Simulation summary

In experiments on Mg2SnO4 (alloy, Fd-3m) at ambient pressure, the static permittivity is 7.6 (microwave cavity). normal spinel Mg2SnO4 (Fd-3m) (at 2.5 GPa) was studied in PBEsol, where its static dielectric constant ε_0 equals 10.

Measurements on MnBi2Te4 (R-3m) find a = 4.324, c = 40.888 Å (295 K, X-ray powder diffraction). Within rev-vdW-DF2, MnBi2Te4 (manganese bismuth telluride) (R-3m) is found to have an a-axis lattice constant of 4.318 Å, a lattice constant c of 41.03 Å, a theoretical density of 7.394 g/cm^3, a ⟨d_NN⟩ of 2.996 Å, a minimum distance from Bi to its nearest neighbors of 3.058 Å and a distance from bismuth to the furthest atom in its first coordination sphere of 3.297 Å.

KInH2Se2 (Pm) was studied in PBEsol, where its theoretical density equals 3.921 g/cm^3, its ⟨d_NN⟩ equals 2.003 Å, its a-axis lattice constant equals 3.905 Å, its length of lattice vector b equals 5.433 Å, its lattice constant c equals 6.552 Å and its β (conventional cell) equals 107.0 °.

InGa3P4 (R3m) (+2.4% biaxial strain in the (11-20) plane, other dimensions held) was studied in GFN1-xTB (tight binding), where its ΔE vs. the undeformed cell equals 13.44 meV per atom and its avg. in-plane stress (+ = tension) equals 3.672 GPa.

As measured, ZnS (sphalerite, F-43m) has a band gap of 3.6 eV. 24R-ZnS was studied in r2SCAN, where its calculated band gap E_g equals 2.6 eV.

ordered CdSe0.25Te0.75 (R3m) (+1% biaxial strain in the (10-10) plane) was studied in PBEsol, where its a-axis lattice constant equals 4.500 Å, its lattice constant c equals 44.69 Å, its theoretical density equals 5.735 g/cm^3, its ⟨d_NN⟩ equals 2.750 Å, its minimum distance from Cd to its nearest neighbors equals 2.650 Å and its distance from cadmium to the furthest atom in its first coordination sphere equals 2.829 Å.

the Ru-Rh-Co compound RuRh2Co2 (I4/mmm) was studied in MACE-MPA-0 (machine-learned potential), where its formation energy per atom equals 0.1 eV atom⁻¹.

ordered ZnS0.5Se0.5 (R3m) (+1.2% uniaxial strain along [0001]) was studied in PBEsol, where its a-axis lattice constant equals 3.876 Å, its lattice constant c equals 19.29 Å, its theoretical density equals 4.799 g/cm^3, its ⟨d_NN⟩ equals 2.357 Å, its minimum distance from S to its nearest neighbors equals 2.328 Å and its distance from sulfur to the furthest atom in its first coordination sphere equals 2.357 Å.

Within PBE, Li2CSe3 (C2/m) (remark: doubtful: the gap is so narrow that the bands may be inverted) is found to have a CBM effective mass of 0.62 mₑ.

Within PBE0@PBE, InAl2N3 (Cm) (+2.4% biaxial strain in the (010) plane) is found to have a calculated band gap E_g of 3.0 eV.

Within PW91, VO2(R) (-1% uniaxial strain along [001]) is found to have a magnetic moment per atom of 0.3 μB/atom.

Within PBE, TbSm2FeSi2 (terbium samarium iron silicide) (Pnma) is found to have an a-axis lattice constant of 11.62 Å, a length of lattice vector b of 4.148 Å and a lattice constant c of 11.29 Å.